Calculated properties

SiSn (Pm-3m) / DFT (LDA) / average volume per atom 20.3 A^3/atom
CdZrO3 (cadmium zirconate) (Pm-3m) / MACE-MPA-0 (machine-learned potential) / average volume per atom 14.3 A^3/atom
SiO2 (silicon dioxide) (P6_322), (10-10)-plane biaxial strain: +2.4% / SevenNet-0+D3(BJ) (machine-learned potential) / average volume per atom 16.4 A^3/atom; vs expt.: unstrained SiO2 (P3121): volume 12.62 Å³/atom (diffraction)
face-centered cubic lithium metal / PET-OMAD-S (machine-learned potential) / average volume per atom 20.2 A^3/atom; vs expt.: volume 21.35 Å³/atom (diffraction)
W2MoS9 (P-3m1) / DFT (r2SCAN) / average volume per atom 25.3 A^3/atom
GaAlN2 (P3m1), uniaxial strain ε = -2% along [1-100] / DFT-PBE / average volume per atom 11.1 A^3/atom
YBaCuRuO5 (P4mm), (001)-plane biaxial strain: +1.6% / PET-OMat-S (machine-learned potential) / average volume per atom 13.5 A^3/atom
tetragonal germania, (001)-plane biaxial strain: +1% / DFT (r2SCAN) / average volume per atom 9.5 A^3/atom; vs expt.: unstrained GeO2 (P42/mnm): volume 9.21 Å³/atom (diffraction)
TaMo3Se8 (P-6m2), (0001)-plane biaxial strain: -1.6% / PBE+D3(BJ) / average volume per atom 19.6 A^3/atom
La2ZnZrO6 (Fm-3m) / MACE-MPA-0+D3(BJ) (machine-learned potential) / average volume per atom 13.3 A^3/atom
Sr2HfTiO6 (P4/mmm), (001)-plane biaxial strain: -2.4% / DFT-PBEsol / average volume per atom 12.3 A^3/atom
Si2CGe (Cm), (010)-plane biaxial strain: +2% / CHGNet 0.3.0 (machine-learned potential) (remark: doubtful: it relaxed to a cell whose proportions differ from the given one's by over 8%) / average volume per atom 15.0 A^3/atom
Ti3V2Si3 (P6_3/mcm) / PET-OMAD-S (machine-learned potential) / average volume per atom 14.0 A^3/atom
Sn3SiO8 (C2/m), (001)-plane biaxial strain: +1% / DFT-PBEsol / average volume per atom 11.1 A^3/atom
SnGe (C2/m), (010)-plane biaxial strain: +3% / PET-OMat-S (machine-learned potential) / average volume per atom 24.4 A^3/atom
CsH2PO4 (CDP) (P2_1/m) / SevenNet-0 (machine-learned potential) / average volume per atom 15.4 A^3/atom; vs expt.: volume 14.67 Å³/atom (diffraction)
Na (Im-3m), at 4 GPa / DFT-PBE (remark: doubtful) / average volume per atom 27.8 A^3/atom; vs expt.: Na (Im-3m) at ambient pressure: volume 39.49 Å³/atom (293 K, diffraction)
Co3Ni2Si10 (C2/m), +3% uniaxial strain along [010] / DFT-PBE / average volume per atom 13.1 A^3/atom
FeNi2B3 (C2/m) / DFT-PBE / average volume per atom 8.0 A^3/atom
GeSiO4 (Cmmm), -1% uniaxial strain along [100] / rigid-ion Morse (force field) / average volume per atom 8.8 A^3/atom
AlBNP (P3m1) / DFT (LDA) / average volume per atom 11.3 A^3/atom
YAgSTe (Pmm2) / SCAN / average volume per atom 25.6 A^3/atom
1T-HfS2 (P-3m1), -1% uniaxial strain along [1-100] / PBE+D3(BJ) / average volume per atom 21.5 A^3/atom
PtIrNiAl (R3m) / DFT-PBE / average volume per atom 14.0 A^3/atom